Simulation summary

compound; space group; case; method; remark; result; experiment
B1 ZrN; -; -1.6% [110] uniaxial strain; SevenNet-l3i5 (machine-learned potential); -; "E(ε) − E(0) 2.835 meV per atom; stress along the uniaxial loading direction (positive for tension) -4.651 GPa"; -
HfWO5; Pmc21; -; rev-vdW-DF2; -; "ρ 6.473 g/cm^3; average nearest-neighbor distance 1.859 Å; lattice constant a 3.528 Å; cell length b 11.61 Å; lattice parameter c 5.540 Å; mean Hf-site bond distance (CN = 4) 1.968 Å"; -
Zn6SeS2Te3; P31m; under biaxial strain of +1.6% in the (0001) plane, other dimensions fixed; PBEsol; -; calculated lowest direct bandgap 0.312 eV; -
greenockite (CdS); -; -1% [11-20] uniaxial strain; PBEsol; -; "lattice constant a 4.134 Å; lattice parameter c 6.737 Å; ρ 4.847 g/cm^3; average nearest-neighbor distance 2.522 Å; shortest S nearest-neighbour distance 2.522 Å; longest S–X distance (X = first-shell neighbor) 2.528 Å"; "unstrained CdS (P63mc): density 4.84 g/cm³ (300 K); unstrained CdS (hexagonal, P63mc): a = 4.14, c = 6.71 Å"
Mo2Ru5Co; Amm2; (010) plane strained biaxially by +2%; LAK; -; calculated band gap 0.00 eV; -
CrCl3; R-3; with the lattice vectors of CrBr3; rVV10; -; net magnetization 0.75 Bohr magnetons per atom; unstrained CrCl3 (rhombohedral low-temperature phase, R-3): saturation moment per atom 0.75 μB (in a saturating field, 2 K, magnetization)
CaLu2FeO6; R-3; -; PBEsol; -; ΔE_f -2.81 eV/atom; -
Co3Ag2Cu; P3m1; -; PBE; -; volume 13.5 Å³ per atom; -
Y2Sc3N5; C2/m; (001) plane strained biaxially by -0.75%; PBE; -; "longest Sc–X distance (X = first-shell neighbor) 2.354 Å; perpendicular strain ε_⊥ along the (001) normal 0.393 %"; -
HfSn2S3Se3; -; 2D form; PBE; doubtful; ionization potential 6.23 eV; -
NiPtCd2Al8; P2/m; +0.75% biaxial strain in the (001) plane; PBEsol; -; volume 18.2 Å³ per atom; -
Sr2MgGe2O7; P-421m; -; SevenNet-0 (machine-learned potential); -; ΔE_f -2.45 eV/atom; -